{"formula": "ordered TiSe2.5S0.5", "sg": "Pm", "xc": "rev-vdW-DF2", "volume [Å³ per atom]": 20.7}
{"formula": "copper zirconium antimonide (CuZr2Sb3)", "sg": "P-4m2", "case": "+1% biaxial strain in the (001) plane", "experimental value": "unstrained CuZr2Sb3 (P-4m2): volume 22.51 Å³/atom (diffraction)", "xc": "SevenNet-l3i5 (machine-learned potential)", "volume [Å³ per atom]": 22.5}
{"formula": "BeCu3S4", "sg": "P-43m", "xc": "r2SCAN meta-GGA", "volume [Å³ per atom]": 16.5}
{"formula": "SrRuFeO6", "sg": "P-31c", "xc": "MACE-MPA-0 (machine-learned potential)", "volume [Å³ per atom]": 14.2}
{"formula": "sodium iron bismuth oxide (NaFeBi2O6)", "sg": "R3", "xc": "PET-OMat-S (machine-learned potential)", "volume [Å³ per atom]": 14.1}
{"formula": "Hg4Zn3Se2Te5", "sg": "R3m", "xc": "PET-OMat-S (machine-learned potential)", "volume [Å³ per atom]": 32.0}
{"formula": "AsS", "sg": "C2/c", "case": "at 1.5 GPa", "experimental value": "AsS (C2/c) at ambient pressure: volume 25.07 Å³/atom (diffraction)", "xc": "DFT-LDA", "volume [Å³ per atom]": 20.6}
{"formula": "Ti5Cu6Al", "sg": "Immm", "case": "-0.8% biaxial strain in the (010) plane", "xc": "EAM (force field)", "remark": "doubtful: it relaxed to a cell whose proportions differ from the given one's by over 8%", "volume [Å³ per atom]": 14.6}